Task: estimate the HSE06 result for the (010) face of SnCa2Te3 (Immm, No. 71) (9.5 Å thin film).
Answer: calculated minimum direct band gap 1.834 eV

Task: estimate the r²SCAN result for Pd incorporated on the Co sublattice in CoRuTaTi (Pmmm, No. 47) (1 out of 8).
Answer: near-Fermi-level density of states (DOS, window half-width ≈ 0.4 eV) 0.561 states/eV per atom, spin polarization near the Fermi level 28.05 %, total magnetization of the cell 12.71 μB and largest atomic spin magnetic moment 1.669 μB

Task: estimate the r²SCAN result for a sheet of ZrSeTe (C2/m) (1 layer).
Answer: electron affinity (EA) 5.01 eV

Task: estimate the r²SCAN result for ScNiZnAl (Imm2).
Answer: Debye temperature derived from elastic moduli 420.4 K

Q: What does HSE06 give for the (100) face of MnZrGe2 (P4/nmm, No. 129) (11.2 Å thin film) (remark: doubtful)?
A: The spin polarization near the Fermi level is -9.92 %.

Task: estimate the PBEsol result for the (010) face of GeS2 (germanium disulphide) (Fdd2, No. 43) (20.7 Å thin film).
Answer: ionisation energy 6.18 eV

Task: estimate the PET-MAD-S 1.6 (machine-learned potential) result for the (001) face of AgYSSe (P2_1, No. 4) (13.0 Å thin film).
Answer: γ_surf 0.59 J/m^2

Q: What does r2SCAN+SOC give for the (100) face of WV8 (I4/mmm, No. 139) (8.9 Å thin film)?
A: The calculated E_gap is 0.00 eV.

Q: What does r2SCAN+rVV10 give for a neutral F vacancy (2-fold site) in TlAlF4 (C2/c) (24-atom cell)?
A: The total magnetization of the cell is 1 μB and the largest atomic spin magnetic moment is 0.034 μB.

Task: estimate the PBEsol result for alpha-Fe2O3 (R-3c) (remark: doubtful: the run may have ended in a false, metastable or unconverged electronic or spin state).
Answer: volume per atom 8.4 Å^3/atom
Measurements on Fe2O3 (R-3c) find a volume of 10.04 Å³/atom (diffraction).

Q: What does r²SCAN give for W2CuYO8 (P-1, No. 2) (remark: doubtful: two programs disagree under PBEsol)?
A: The reflectivity at 589 nm is 24.97 % and the k (589 nm) is 0.675.

Q: What does PBEsol give for a film with its surfaces parallel to the (110) planes of CuPt2Co (thickness of about 8 Å, with substitution of the outermost Co by Ir)?
A: The average nearest-neighbor distance ⟨dNN⟩ is 2.592 Å, the vertical height h between the lowest and highest atoms is 5.801 Å and the dNN between a substituted site and the rest of the film is 2.591 Å.

Task: estimate the TPSSh result for AlGaBAs2P (C2, No. 5).
Answer: calculated E_gap 1.16 eV

Task: estimate the PBEsol+DMFT result for Mg incorporated on the Au sublattice in Au2Ti (I4/mmm, No. 139) (25% Mg doping) (remark: doubtful: the cells may differ in a second way, such as a distortion that only some of them made, so their differences needn't come from the stated change).
Answer: largest long-lived d-shell local moment in the paramagnetic state 0.789 μB and highest instantaneous on-site magnetic moment of the d electrons 1.846 μB

Q: What does rev-vdW-DF2 give for Mn incorporated on the Ti sublattice in Al2Ti (P6_3/mmc, No. 194) (1 out of 12)?
A: The near-Fermi-level density of states (DOS, window half-width ≈ 0.4 eV) is 0.505 states/eV per atom, the spin polarization near the Fermi level is 0.40 %, the total magnetization of the cell is 2.214 μB and the largest atomic spin magnetic moment is 3.039 μB.

Task: estimate the r²SCAN result for the (010) face of MoScB2 (Amm2, No. 38) (9.7 Å thin film).
Answer: average nearest-neighbor distance ⟨dNN⟩ 2.057 Å, slab thickness between the outermost nuclei 8.337 Å and shortest nearest-neighbor distance 1.733 Å